Simulation summary

With SCAN+rVV10, we obtain for a neutral missing N atom (VN) (site 8 of 8) in In3Sc2Y3N8 [#8] (32-atom host supercell) a calculated largest spacing between adjacent energy levels near the Fermi level of 0.749 eV and a calculated energy gap between occupied and unoccupied states of 0.000 eV.
Calculations on Ta-site Cr (CrTa) in Ta2Zn3O8 [#15] (1/4 substitution) with DD-RSH-CAM yield a calculated largest spacing between adjacent energy levels near the Fermi level of 3.531 eV, a calculated energy gap between occupied and unoccupied states of 3.531 eV, a net spin magnetization integrated over the cell of 1 Bohr magnetons and a largest local magnetic moment (spin contribution) of 1.609 Bohr magnetons. In the lab, undoped Ta2Zn3O8 (C2/c) shows a band gap of 4.5 eV (powder, UV-Vis diffuse reflectance).
With HSEsol, we obtain for Sr-site Lu (LuSr) in monoclinic double perovskite MoCaSr2O6 (1/8 substitution) a calculated largest spacing between adjacent energy levels near the Fermi level of 2.872 eV, a calculated energy gap between occupied and unoccupied states of 0.134 eV, a net spin magnetization integrated over the cell of 1 Bohr magnetons and a largest local magnetic moment (spin contribution) of 0.521 Bohr magnetons. Experimentally, undoped MoCaSr2O6 (P21/c) has a band gap of 2.7 eV (powder, diffuse reflectance).
Calculations on Te substituting for S in GaS [R-3m] (1 in 26) with rVV10 yield a calculated largest spacing between adjacent energy levels near the Fermi level of 0.978 eV and a calculated energy gap between occupied and unoccupied states of 0.978 eV. Experiment gives GaS (3-layer polytype, R-3m) a band gap of 2.55 eV (film, room-temperature photoluminescence).
With vdW-DF3-opt1, we obtain for the neutral O interstitial (O(i)) in TlNaK2I4 [#10] (32-atom host supercell) a calculated largest spacing between adjacent energy levels near the Fermi level of 2.180 eV and a calculated energy gap between occupied and unoccupied states of 2.180 eV.
With HSEsol, we obtain for a neutral missing S atom (VS) in ordered CdS0.5Se0.5 [#115] (32-atom host supercell) a calculated largest spacing between adjacent energy levels near the Fermi level of 1.743 eV and a calculated energy gap between occupied and unoccupied states of 1.743 eV.
With GGA-PBEsol, we obtain for C substituting for As (site 1 of 2) in CaAsSe3 [P1] (1 in 6) a calculated largest spacing between adjacent energy levels near the Fermi level of 0.571 eV and a calculated energy gap between occupied and unoccupied states of 0.053 eV.
With GGA-PBEsol, we obtain for cubic CaSiO3 perovskite [#221] a calculated largest spacing between adjacent energy levels near the Fermi level of 3.865 eV and a calculated energy gap between occupied and unoccupied states of 3.865 eV.
With HSE, we obtain for As substituting for Te (next to 3 Ba, 2 Ca and 1 Sr) in Ba2SrCaTe4 [P2/m] (12.5% As) a calculated largest spacing between adjacent energy levels near the Fermi level of 0.841 eV, a calculated energy gap between occupied and unoccupied states of 0.599 eV, a net spin magnetization integrated over the cell of 1 Bohr magnetons and a largest local magnetic moment (spin contribution) of 0.621 Bohr magnetons.
Calculations on neutral antisite Ga on the Sb sublattice (GaSb) (site 3 of 3) in AlGa6As4Sb3 [#1] (28-atom host supercell) with r2SCAN+rVV10 yield a calculated largest spacing between adjacent energy levels near the Fermi level of 0.361 eV and a calculated energy gap between occupied and unoccupied states of 0.000 eV.
With DFT-LDA, we obtain for the neutral F interstitial (F(i)) in SnIn2CaO6 [#146] (30-atom host supercell) a calculated largest spacing between adjacent energy levels near the Fermi level of 1.388 eV and a calculated energy gap between occupied and unoccupied states of 0.000 eV.
Calculations on Mg-site Zn (ZnMg) in PtMgO3 [#161] (1/8 substitution) with PBEsol+U yield a calculated largest spacing between adjacent energy levels near the Fermi level of 1.163 eV and a calculated energy gap between occupied and unoccupied states of 1.163 eV.
With DFT-LDA, we obtain for a free-standing 2D crystal of HfS2 a calculated largest spacing between adjacent energy levels near the Fermi level of 1.188 eV and a calculated energy gap between occupied and unoccupied states of 1.188 eV.
With HSE, we obtain for N-site P (PN) (next to 3 Ga and 3 In) in GaIn2ScN4 [#160] (with 6.25% phosphorus) a calculated largest spacing between adjacent energy levels near the Fermi level of 1.317 eV and a calculated energy gap between occupied and unoccupied states of 1.317 eV.
With DFT-LDA, we obtain for ordered Ga0.375Al0.625P [#38] a calculated largest spacing between adjacent energy levels near the Fermi level of 1.456 eV and a calculated energy gap between occupied and unoccupied states of 1.456 eV.
Calculations on Li-site Pb (PbLi) (8-fold site) in Li9NS3 [#221] (1/36 substitution) with HISS yield a calculated largest spacing between adjacent energy levels near the Fermi level of 2.310 eV and a calculated energy gap between occupied and unoccupied states of 0.000 eV.
With HSE, we obtain for a neutral missing S atom (VS) (next to 5 Ca and 1 Sr) in ordered Sr0.2Ca0.8S [#12] (30-atom host supercell) a calculated largest spacing between adjacent energy levels near the Fermi level of 2.500 eV and a calculated energy gap between occupied and unoccupied states of 0.826 eV.
With HSE, we obtain for Bi-site Te (TeBi) in Bi2Au3KRb2 [#166] (1/8 substitution) a calculated largest spacing between adjacent energy levels near the Fermi level of 0.726 eV and a calculated energy gap between occupied and unoccupied states of 0.000 eV.
With RS-DDH, we obtain for Zn3HgCd2S6 [#156] a calculated largest spacing between adjacent energy levels near the Fermi level of 2.036 eV and a calculated energy gap between occupied and unoccupied states of 2.036 eV.
Calculations on a neutral native Se interstitial (Se(i)) in Cd3Pb3S5Se [#1] (24-atom host supercell) with GGA-PBEsol yield a calculated largest spacing between adjacent energy levels near the Fermi level of 0.814 eV and a calculated energy gap between occupied and unoccupied states of 0.814 eV.
Calculations on Na2H4BO4Cl [#129] with HSE yield a calculated largest spacing between adjacent energy levels near the Fermi level of 6.591 eV and a calculated energy gap between occupied and unoccupied states of 6.591 eV.
Calculations on Si-site Be (BeSi) in orthorhombic SiSe2 (1/12 substitution) with HSE06+D3(BJ) yield a calculated largest spacing between adjacent energy levels near the Fermi level of 2.389 eV and a calculated energy gap between occupied and unoccupied states of 0.151 eV. Measurements on undoped SiSe2 (phase not stated) find a band gap of 2.4 eV.
Calculations on a neutral P-on-Ga antisite (site 4 of 4) in Ga6N5P [R3] (24-atom cell) with HSE yield a calculated largest spacing between adjacent energy levels near the Fermi level of 1.316 eV and a calculated energy gap between occupied and unoccupied states of 1.316 eV.
With HSE, we obtain for Zn5MgS4Se2 [#156] a calculated largest spacing between adjacent energy levels near the Fermi level of 2.800 eV and a calculated energy gap between occupied and unoccupied states of 2.800 eV.